Computed values

With BLYP, we obtain for WO3 in P4/nmm a volume of 14.8 Å³ per atom. Experiment gives it a volume of 13.83 Å³/atom (diffraction). Calculations on insoluble anhydrite (CaSO4) (-3% biaxial strain in the (010) plane) with DFT-PBEsol yield a volume of 12.1 Å³ per atom. Measurements on unstrained CaSO4 (Cmcm) find a volume of 12.63 Å³/atom (diffraction).